compound & space group & system & functional & result & observed \\
\hline
KGaPH & P3m1, trigonal & - & PET-MAD-S 1.6 (machine-learned potential) & volume 19.8 Å³/atom & - \\
Li₂TiN₂ & P3̄m1, trigonal & -1.2% uniaxial strain parallel to [11̄00] & r²SCAN & mean transverse strain 0.268 % & - \\
PdIn₂SnBi & P3m1, trigonal & - & r²SCAN & lowest optical phonon at the zone centre (negative if imaginary) 51.74 cm⁻¹ & - \\
AgNiP & F4̄3m, cubic & lattice fixed to that of CuNiP & LDA & net magnetic moment 0.00 μB/atom & - \\
ordered Hf₀.₂Ti₀.₈S₂ & C2/m, monoclinic & -0.8% biaxial strain parallel to (001) & HSE & computed band gap 0.75 eV & - \\
SrMgZrPt₂ & I4̄m2, tetragonal & - & HSE12s & volume 22.7 Å³/atom & - \\
MgAgF₄ & P2₁/c, monoclinic & - & HSE & volume 12.6 Å³/atom & - \\
LiYAuAl & F4̄3m, cubic & - & vdW-DF & formation energy -0.63 eV/atom & - \\
Pt₄ZnCuAl₂ & Cmmm, orthorhombic & - & r²SCAN & bulk modulus 212 GPa & - \\
ordered Hg₀.₇₅Zn₀.₂₅Se & R3m, rhombohedral & - & HSE & computed smallest direct gap 0.193 eV & - \\
molybdenum ditelluride (MoTe₂) & P6̄m2, hexagonal & - & LDA & computed smallest direct gap 1.216 eV & MoTe2 (P63/mmc): smallest direct gap 1.06 eV (spectroscopic ellipsometry) \\
Sr₂PdPtH₈ & C2/m, monoclinic & - & r²SCAN & volume 12.3 Å³/atom & - \\